First-principles data

rhombohedral CaPdH2 (R-3m, #166) by vdW-DF-cx (remark: without LO-TO splitting) → highest-frequency Γ mode without LO–TO splitting 1846 cm-1
trigonal ScAlN2 (P3m1, #156), [11-20] axis strained uniaxially by -2.25% by hybrid DFT (HSE06) → calculated min. direct gap 4.335 eV
orthorhombic YScIn2N4 (Pmm2, #25), -3% axial strain along [001] at fixed cross-section by hybrid DFT (HSE06) → calculated VBM–CBM gap 2.73 eV
cubic PtMn (Pm-3m, #221) by r²SCAN+SOC (remark: not the ground state) → density of states within about 0.2 eV of the Fermi energy 0.380 states/eV per atom, largest atomic spin magnetic moment 4.095 Bohr magnetons, maximum on-site orbital magnetic moment (absolute value) 0.065 Bohr magnetons; vs expt.: PtMn (P4/mmm): ordered moment 4.3 μB (for Mn, at room temperature)
orthorhombic Ca2NiPtGa (Imm2, #44) by hybrid DFT (HSE06) → ΘD (elastic) 269.2 K
tetragonal LaAuZnGa2 (I-4m2, #119) by hybrid DFT (HSE06) → minimum optical phonon frequency ω_min at the Γ point (imaginary modes negative) 42.82 cm-1
Si2GeC (Cm) by DFT-PBEsol → ΔEf 0.65 eV atom⁻¹
orthorhombic LuScB4 (Pmmm, #47) by DFT-PBEsol → density of states within about 0.4 eV of the Fermi energy 0.292 states/eV per atom, mixing energy relative to ScB2 and LuB2 in the P6/mmm structure 7.757 meV per atom
monoclinic ZnAl2Se2S2 (P2, #3) by PBEsol+D3 (remark: doubtful) → hole effective mass (harmonic mean over directions) 0.869 m_0
monoclinic BaPd2Sn2 (C2/m, #12), [100] axis strained uniaxially by +1.6% by r²SCAN+SOC → calculated VBM–CBM gap 0.00 eV
cubic perovskite BaMoO3, (001) biaxial strain, ε∥ = +3.6%, ε⊥ = 0 by DFT-PBEsol (remark: without LO-TO splitting) → highest-frequency Γ mode without LO–TO splitting 521 cm-1
rhombohedral HfSe2 (R-3m, #166), 2 GPa by sX-LDA → calculated min. direct gap 1.681 eV; vs expt.: HfSe2 (1T, P-3m1) at ambient pressure: smallest direct gap 2.02 eV (reflectivity)
MgAs2O6 (P-31m) by DFT (r2SCAN) (remark: doubtful) → hole effective mass (harmonic mean over directions) 3.059 m_0
orthorhombic W2AlNi (Pmm2, #25), at the lattice parameters of W2IrNi by PBEsol+DMFT → largest persistent d-electron local moment in the paramagnet 0.149 Bohr magnetons, maximum short-time (τ = 0) d-shell moment 1.046 Bohr magnetons, mass enhancement factor 1.194
LiNaHgF6 (P312) by r²SCAN+SOC → density of states within about 0.2 eV of the Fermi energy 0.892 states/eV per atom
Zn4SSe3 (Cm) by hybrid DFT (HSE06) → calculated min. direct gap 2.564 eV
monoclinic CsH2As (C2, #5) by TASK → hole effective mass (harmonic mean over directions) 0.795 m_0
tetragonal KCaSb (P4/nmm, #129) by HSE06+BSE → exciton binding energy (lowest direct state) 0.434 eV
cubic Fe3Se4 (Fd-3m, #227), 5 GPa by hybrid DFT (HSE06) (remark: doubtful: the cell isn't fully relaxed) → magnetic moment per atom 1.71 μB/atom; vs expt.: Fe3Se4 (C2/m) at ambient pressure: saturation moment per atom 0.1286 μB (powder, experimental value quoted from Lambert-Andron 1969)
rhombohedral MgZnC2N4 (R-3m, #166), m/n superlattice, m = 1, n = 1 by PET-OMAD-S (machine-learned potential) → volume per atom 10.7 Å3/atom
AlNi3Pt4 (I4/mmm) by HSEsol → magnetic moment per atom 0.53 μB/atom
Pb5STe4 (R3m) by hybrid DFT (HSE06) (remark: without LO-TO splitting) → highest-frequency Γ mode without LO–TO splitting 209 cm-1
rhombohedral BaPO3 (R3m, #160) by hybrid DFT (HSE06) → mass per unit volume 2.811 g/cc, mean nearest-neighbour distance 1.745 angstrom, unit-cell parameter a 6.233 angstrom, c-axis lattice parameter 22.79 angstrom, avg. NN distance at the P site (6 neighbors) 2.627 angstrom
tetragonal Fe4Ga3 (I4/mmm, #139) by PET-OMat-S (machine-learned potential) → ΔEf -0.07 eV atom⁻¹